First-principles data

Within PBE+SOC, the tin germanide SnGe3 in No. 8 (+4.5% shear strain between [001] and [100]) is found to have a calculated Eg of 0.00 eV.
the cadmium mercury fluoride Cd2HgF6 in No. 71 (+2% biaxial strain in the (100) plane) was studied in DFT-LDA, where its calculated Eg equals 1.65 eV.
Experimentally, K2SiF6 (Fm-3m) has an optical gap of 9.6 eV (powder, 7.3 K, exciton peak in synchrotron VUV luminescence excitation spectrum). cubic K2SiF6 in Fm-3m was studied in HSE06@PBE, where its calculated Eg equals 9.80 eV.
When HfIrSi (C37 (Co2Si type), Pnma) is measured, the band gap is 0 eV (a metal, no gap). Within revTPSS, HfIrSi in P-62m is found to have a calculated Eg of 0.00 eV.